In the lab, unstrained Mg3N2 (anti-bixbyite, Ia-3) shows a band gap of 2.8 eV. Mg3N2 [P63/mmc] (-1.5% biaxial strain in the (0001) plane) was studied in HSE06 hybrid DFT, where its calculated lowest direct bandgap equals 2.591 eV, its energy difference ΔE with respect to the unstrained lattice equals 5.422 meV/atom and its mean in-plane stress σ_∥ (positive = tensile) equals -4.791 GPa.
Al2BP3 [P3m1] (-1.5% biaxial strain in the (0001) plane) was studied in DD-PBE0, where its calculated lowest direct bandgap equals 2.058 eV.
In the lab, unstrained SnO2 (P42/mnm) shows a band gap of 3.6 eV (bulk). Within r2SCAN meta-GGA, cassiterite (tin dioxide) (+1.2% [001] uniaxial strain) is found to have a calculated lowest direct bandgap of 1.646 eV.
Within HSE06+D3(BJ), PtSe2 [R-3m] (at 0.5 GPa) is found to have a calculated lowest direct bandgap of 1.190 eV.
Na2BaS2 [P-3m1, no. 164] was studied in DD-r2SCANH, where its calculated lowest direct bandgap equals 4.973 eV.
Ga3GeCN3 [Pm, no. 6] was studied in HSE06 hybrid DFT, where its calculated lowest direct bandgap equals 3.228 eV.
Y2CS [R3m, no. 160] (-0.75% equibiaxial strain in (11-20)) was studied in DFT (PBEsol), where its calculated lowest direct bandgap equals 0.196 eV.
InSiTe3 [P-31m, no. 162] (+1.6% equibiaxial strain in (0001)) was studied in TASK, where its calculated lowest direct bandgap equals 1.370 eV.
Within r2SCAN meta-GGA, MgHgS2 [Pmn21, no. 31] is found to have a calculated lowest direct bandgap of 2.159 eV.
Mg2Cd3S3Se2 [R3m, no. 160] was studied in r2SCAN+rVV10, where its calculated lowest direct bandgap equals 1.404 eV.
Measurements on unstrained NaCl (NaCl structure, Fm-3m) find a band gap of 8.5 eV (approximate value). rock-salt NaCl [Fm-3m] (+2.4% biaxial strain in the (110) plane) was studied in r2SCAN meta-GGA, where its calculated lowest direct bandgap equals 5.822 eV.
As measured, ZrSe2 (P-3m1) has a smallest direct gap of 1.61 eV. ZrSe2 (zirconium diselenide) [P21/m, no. 11] was studied in HISS, where its calculated lowest direct bandgap equals 2.015 eV.
Experiment gives CdTiO3 (Pnma) a band gap of 2.8 eV (powder, diffuse reflectance). Within GW (G0W0@HSE06), CdTiO3 [R3c] is found to have a calculated lowest direct bandgap of 4.333 eV.
Experiment gives Cu2HgGeS4 (high-temperature orthorhombic, Pmn21) a band gap of 1.6 eV. stannite-type Cu2HgGeS4 was studied in PBE0, where its calculated lowest direct bandgap equals 1.766 eV.
Within rSCAN, InBiTe2 [R3m, no. 160] is found to have a calculated lowest direct bandgap of 0.571 eV.
Within r2SCAN+SOC, InB4NP4 [R3m] is found to have a calculated lowest direct bandgap of 0.952 eV.